Calculated properties

With HSE06@PBE, we obtain for the (11-20) surface of hexagonal diamond Si in P63/mmc (5.7 Å film, hydrogen-capped) a calculated E_gap of 2.9 eV. Measurements on bulk Si (4-layer polytype, P63/mmc) find a band gap of 1.2 eV (optical transmission).
Calculations on a two-dimensional (2D) nanosheet of 1T-stannic selenide (number of layers: 1) with DFT-HSE06 yield a calculated E_gap of 1.4 eV. In the lab, bulk SnSe2 (trigonal, P-3m1) shows a band gap of 0.97 eV (indirect).
With DFT (LDA), we obtain for triclinic ordered Na₃.₅Li₀.₅B₂O₅ in P1 a calculated E_gap of 3.5 eV.
With HSE06@PBE, we obtain for the (110) surface of rutile GeO2 in P42/mnm (12.7 Å film) a calculated E_gap of 2.9 eV. In the lab, bulk GeO2 (rutile, P42/mnm) shows a band gap of 4.68 eV.
Calculations on a two-dimensional (2D) nanosheet of trigonal ordered HfS₀.₅Se₁.₅ in P3̄m1 (number of layers: 1) with HSE06@PBE yield a calculated E_gap of 1.5 eV. Experimentally, bulk HfS0.5Se1.5 (alloy, P-3m1) has a band gap of 1.35 eV (300 K, optical absorption edge).
With DFT-PBEsol, we obtain for a (112̄0) slab of ordered GaP₀.₅Sb₀.₅ (thickness: approx. 8 Å) a calculated E_gap of 1.1 eV.
With DFT-r2SCAN, we obtain for the (112̄0) surface of trigonal barium silicide (8.2 Å thick film) a calculated E_gap of 0.0 eV. In experiments on bulk BaSi2 (Pnma), the band gap is 1.3 eV.
With HSE03, we obtain for a sheet of Nb2SSe3 a calculated E_gap of 0.0 eV.
Calculations on Sn2S3Se in P21/m with DFT-r2SCAN yield a calculated E_gap of 1.3 eV.
Calculations on β-trisilicon tetranitride in P6₃/m with optB88-vdW yield a calculated E_gap of 4.4 eV. In experiments on Si3N4 (amorphous), the band gap is 5.0 eV (stoichiometric).
With r²SCAN+D3(BJ)-ATM, we obtain for a sheet of HAlSO a calculated E_gap of 4.1 eV.
Calculations on cubic yttrium aluminum nitride Y₃AlN₄ in P4̄3m with DFT-PBE yield a calculated E_gap of 0.7 eV.
With HSE06@PBE, we obtain for triclinic ordered Sn₀.₁Ge₀.₁Si₀.₈ in P1 a calculated E_gap of 1.1 eV.
Calculations on the (110) surface of Pb2SSe in P4mm (12.3 Å film) with DFT (LDA) yield a calculated E_gap of 1.0 eV. In the lab, bulk PbS0.5Se0.5 (alloy, Fm-3m) shows a band gap of 0.33 eV (300 K).
With HSE06@PBE, we obtain for cubic ordered LiZn₀.₇₅Cd₀.₂₅P in P4̄3m a calculated E_gap of 2.0 eV.
With r²SCAN+rVV10, we obtain for BiSbTe3 in C2/m a calculated E_gap of 0.2 eV.
With DFT-PBE, we obtain for a two-dimensional (2D) nanosheet of tungsten(IV) selenide a calculated E_gap of 1.7 eV.
With DFT-r2SCAN, we obtain for the (100) surface of orthorhombic Pb₂SnSe₂Te in Immm (4.3 Å thick film) a calculated E_gap of 0.7 eV.
Calculations on a two-dimensional (2D) nanosheet of rhombohedral BiSbSeTe₂ in R3m (3L) with HSE06@PBE yield a calculated E_gap of 0.5 eV.
Calculations on trigonal lanthanum scandium telluride LaScTe₃ in P3m1 with DFT (LDA) yield a calculated E_gap of 0.9 eV.
Calculations on the (100) surface of IrNiGe2 in Pmn21 (3.6 Å film) with revPBE yield a calculated E_gap of 0.0 eV.
Calculations on the (112̄0) surface of rhombohedral scandium silver sulfide ScAgS₂ in R3m (5.5 Å thick film) with DFT-PBE yield a calculated E_gap of 1.5 eV.
With DFT-HSE06, we obtain for cubic aluminium nitride in Fm3̄m a calculated E_gap of 5.8 eV. As measured, AlN (2H, P63mc) has a band gap of 6.2 eV (direct).
Calculations on rhombohedral GeBiSbTe₄ in R3m with DFT-HSE06 yield a calculated E_gap of 0.5 eV. As measured, GeBiSbTe4 (trigonal, R-3m) has a band gap of 0.2 eV.